DFT results

* C9H10As2 in P2_1: HISS computed energy gap 4.41 eV
* GaB4N3P2 in R3m: DFT-HSE06 computed energy gap 1.26 eV
* Y9Al3SO2 in P-3m1, +1.5% uniaxial strain along [0001], other dimensions held: HISS computed energy gap 0.00 eV
* Ba3OsSb2O6 in P-3m1: HSE03 computed energy gap 0.00 eV
* FeRh4ZnCd2 in P4/mmm: DFT-PBEsol (remark: not the ground state) computed energy gap 0.00 eV
* 1T-palladium diselenide: HSEsol computed energy gap 0.00 eV [measured: PdSe2 (layered pentagonal, Pbca): band gap 0.49 eV (300 K, photoconductor spectral response)]
* orthorhombic barium titanate, +4.5% [010]/[100] shear strain: DFT-PBEsol computed energy gap 2.10 eV [measured: unstrained BaTiO3 (P4mm): band gap 3.2 eV]
* SnGe4Se5 in C2/m, ε_[100] = +0.5%, uniaxial: DFT-HSE06 computed energy gap 0.00 eV